Calculated properties

According to HISS, NiAs-type NbS (space group P63/mmc) (+1% uniaxial strain along [1-100]) has a cell volume per atom of 15.2 Å3/atom. In experiments on unstrained NbS (P63/mmc), the volume is 15.42 Å³/atom (diffraction).
At the PBEsol level, BCuSSe (space group I2_12_12_1) (remark: doubtful: two programs disagree under PBEsol) shows an electron effective mass of 0.39 m_e.
According to revPBE0, PbSe4Sn3 (space group Cmmm) has a computed band gap of 0.38 eV.
According to PBEsol, ScIn2N3 (space group P-3m1) has an electron effective mass of 0.16 m_e.
According to PET-OMAD-S (machine-learned potential), Au3Cd2 (space group I4/mmm) (remark: doubtful: it relaxed to a cell whose proportions differ from the given one's by over 8%) has an E_f of -0.14 eV atom⁻¹.
According to r2SCAN, Ni2P2Ta (space group P-3m1) has an electron-phonon resistivity at 300 K of 22.6 micro-ohm cm.
At the LDA level, AsIn3PSb (space group P3m1) shows a lowest zone-centre optic mode frequency (negative when imaginary) of 33.16 1/cm.
According to HSE06, RhGaS (space group Pmn21) (-1% uniaxial strain along [010]) has a lowest zone-centre optic mode frequency (negative when imaginary) of 86.98 1/cm.
At the LDA level, LiNbO3-type MgTiO3 (space group R3c) (+2% biaxial strain in the (10-10) plane, other dimensions held) shows a computed lowest direct band-gap energy E_dir of 3.539 eV. In the lab, unstrained MgTiO3 (geikielite, R-3) shows a band gap of 3.7 eV.
According to r2SCAN, Nb6InBi (space group Pm-3) has a mass density of 9.634 g/cm3, a ⟨dNN⟩ of 2.742 Å, a lattice parameter a of 5.336 Å, a mean nearest-neighbour (NN) distance of indium for a coordination number of 12 of 2.984 Å and a mean nearest-neighbour (NN) distance of bismuth for a coordination number of 12 of 2.981 Å.
At the optB88-vdW level, Au5Nb (space group Cmmm) (-2.4% axial strain in the [001] direction) shows a cell volume per atom of 18.0 Å3/atom.
According to HISS+SOC, ordered Al0.5In0.25Ga0.25As0.25Sb0.75 (space group Amm2) (lattice fixed to that of Al2InGaPSb3) has a computed lowest direct band-gap energy E_dir of 0.186 eV.